[PBEsol] SrLa2Se2F4 [I4/mmm], on the lattice of SrLa2S2F4: mean distance to the nearest neighbour = 2.582 Å, mean distance from the Se site to its 9 nearest neighbours = 3.084 Å
[PBEsol] Ba2GePt4Sb3 [P-4m2, #115], biaxially strained by +1.6% in the (110) plane (remark: doubtful): density of states within about 0.2 eV of the Fermi level = 0.577 states/eV per atom
[r2SCAN] Ga3U [P4/mmm, #123] (remark: not the ground state): volume = 19.5 Å³/atom; vs observed: Ga3U (Pm-3m): volume = 19.16 Å³/atom (diffraction)
[LDA] C16H24F4CuN2 [C2] (remark: doubtful: it includes the strain energy of another functional's geometry): formation energy = -0.47 eV/atom
[PBEsol+SOC] Au7CoSi2 [I4/mmm, #139]: computed band gap = 0.00 eV
[rVV10] C6F8O4 [P-1, #2], at a pressure of 6 GPa: computed band gap = 2.94 eV
[r2SCAN+D3(BJ)] C14H8Se2 [P21/c, #14], biaxially strained by +1% in the (100) plane: lattice constant a = 11.82 Å, lattice constant b = 6.055 Å, lattice constant c = 8.249 Å, density = 1.982 g/cm³, mean distance to the nearest neighbour = 1.226 Å, shortest distance from Se to its first shell of neighbours = 1.880 Å; vs observed: C14H8Se2 (P21/c): a = 12.037, b = 6.025, c = 8.42 Å (on the paper's own axes)
[r2SCAN] BiHf2SbTi2 [I4mm, #107]: volume = 20.7 Å³/atom
[r2SCAN] Ni3Rh4 [Cm, #8]: volume = 12.6 Å³/atom
[BLYP+D3] Al2BaO6Sn [R-3, #148]: computed band gap = 3.75 eV
[PBEsol] MgPt2 [Fd-3m, #227]: bulk modulus = 177 GPa
[r2SCAN] Hf2La2O5Se2 [I4/mmm, #139]: onset of strong absorption (10 per μm) = 3.825 eV, reflectance at 589 nm = 17.60 %, refractive index at 589 nm = 2.446, extinction coefficient at 589 nm = 0.000, refractive index at 193 nm = 2.471, extinction coefficient at 193 nm = 1.528